Calculated properties

DFT-r2SCAN gives monoclinic As3Bi2K3O12 in C2/c a volume of 15.4 Å³ per atom. Experiment gives it a volume of 15.38 Å³/atom (293 K, diffraction).

r2SCAN+rVV10 predicts that monoclinic As2Ge2Te in Cc has a volume of 25.8 Å³ per atom.

r2SCAN+D4 gives orthorhombic AlHSe2 in Pma2 a volume of 21.9 Å³ per atom.

DFT-r2SCAN gives orthorhombic BrOSb in Pcca a volume of 23.5 Å³ per atom.

DFT-r2SCAN predicts that rhombohedral F6TaTl in R-3 has a volume of 16.3 Å³ per atom.

HSE06+D3 gives Tl2O in R-3m a volume of 21.6 Å³ per atom. In experiments on Tl2O (R-3m), the volume is 22.51 Å³/atom (diffraction).

DFT-r2SCAN predicts that tetragonal LiSi2Y2 in P4/mbm has a volume of 21.6 Å³ per atom.

DFT-r2SCAN gives orthorhombic Cs2O4W in Pnma a volume of 23.5 Å³ per atom.

DFT-r2SCAN predicts that Ti3MoC4 in Pm-3m has a volume of 10.1 Å³ per atom.

r2SCAN+rVV10 predicts that Nb4C2PF2 in R3m has a volume of 12.9 Å³ per atom.

DFT-r2SCAN predicts that PdPt3S4 in P42/m has a volume of 17.2 Å³ per atom.

r2SCAN+rVV10 predicts that cubic AgBr6InRb2 in Fm-3m has a volume of 32.3 Å³ per atom.

r2SCAN+U+rVV10 gives MnPtBr6 in R-3 a volume of 25.9 Å³ per atom.

DFT-r2SCAN gives monoclinic Li2O3Sn in C2/m a volume of 9.9 Å³ per atom.

DFT-PBEsol predicts that tetragonal AuTi2 in I4/mmm has a volume of 16.6 Å³ per atom.

DFT-r2SCAN gives LiNdTi2O6 in R3 a volume of 11.2 Å³ per atom.

r2SCAN+rVV10 gives CaSi2H4I2 in C2/m a volume of 21.4 Å³ per atom.

DFT-r2SCAN predicts that LuCuSe2 in P3m1 has a volume of 22.2 Å³ per atom.

r2SCAN+rVV10 predicts that cubic Cl6Rb2Se in Fm-3m has a volume of 27.1 Å³ per atom. Measurements on it find a volume of 27.59 Å³/atom (diffraction).

DFT-r2SCAN gives Ca2MgGaN3 in Cm a volume of 14.3 Å³ per atom.

DFT-r2SCAN gives V2ZnC in R-3m a volume of 11.8 Å³ per atom.

DFT-r2SCAN gives cubic ClLi in F-43m a volume of 20.4 Å³ per atom. Experimentally, ClLi (Fm-3m) has a volume of 17.00 Å³/atom (diffraction).

DFT-r2SCAN predicts that Sr(SH)2 in R-3m has a volume of 22.1 Å³ per atom.

r2SCAN+D4 gives tetragonal AgAsHg2I2 in I-42d a volume of 33.0 Å³ per atom.

DFT-r2SCAN predicts that orthorhombic CN in Pnnm has a volume of 6.2 Å³ per atom.

DFT-r2SCAN gives tetragonal NiPt5Zr2 in P4/mmm a volume of 15.8 Å³ per atom.

r2SCAN+D4 predicts that orthorhombic Cl2O3SeZn2 in Pccn has a volume of 18.2 Å³ per atom. In experiments on it, the volume is 18.69 Å³/atom (diffraction).

DFT-r2SCAN gives monoclinic As2CaCu2 in C2/m a volume of 17.7 Å³ per atom.

r2SCAN+rVV10 predicts that monoclinic Be2F5Li in C2 has a volume of 10.4 Å³ per atom.

DFT-r2SCAN gives orthorhombic FeSb2 in Pnnm a volume of 21.1 Å³ per atom. Experiment gives FeSb2 (Pnnm) a volume of 20.32 Å³/atom (diffraction).

DFT-r2SCAN predicts that YTh2S in R3m has a volume of 28.4 Å³ per atom.

rev-vdW-DF2 gives In2Si2Te3Se3 in R3 a volume of 28.1 Å³ per atom.